Computed values

When beta-MnB (+1.5% uniaxial deformation along [010], cell otherwise fixed) is calculated with PBEsol+DMFT, the largest lasting moment of a d shell in the paramagnet is 1.196 μB, the largest instantaneous moment of a d shell is 2.197 μB and the mass enhancement of the quasiparticles is 3.084.
We ran M08-HX on Sr$_{2}$TeSe$_{2}$ [I4/mmm, no. 139] (pressure: 2 GPa) and found that its computed band gap is 3.9 eV.
When Co$_{8}$WTiTa$_{2}$ [P-4m2, no. 115] (pressure: 8 GPa) is calculated with LAK (remark: doubtful), the net magnetic moment is 1.1 μB/atom.
When γ-Ge3N4 [Fd-3m] (-2.4% biaxial strain in the (110) plane) is calculated with mBJ, the mean electron effective mass is 0.36 m_e.
When Ru [Fm-3m, no. 225] ((111) in-plane biaxial strain of -1%) is calculated with GFN1-xTB (tight binding), the volume is 14 Å³/atom. When unstrained Ru (P63/mmc) is measured, the volume is 13.55 Å³/atom (diffraction).
When HfS$_{3}$ [P2$_{1}$/m, no. 11] (uniaxial strain ε = -3% along [100]) is calculated with HSE06+D3, the computed smallest direct gap is 2.010 eV, the hole mass (harmonic mean over directions) is 0.726 m_e, the energy relative to the unstrained cell is 7.601 meV/atom and the uniaxial stress, positive in tension is -4.013 GPa. As measured, HfS3 (monoclinic ZrSe3-type, P21/m) has a smallest direct gap of 2.3 eV (nanostructure, UV-vis-NIR absorption).
We ran PBEsol on TaTiN [P4/nmm] and found that its volume is 12 Å³/atom.
When ordered Sn$_{0.25}$Ge$_{0.75}$Te [Pmmm, no. 47] is calculated with PBEsol, the formation energy is -0.1 eV/atom.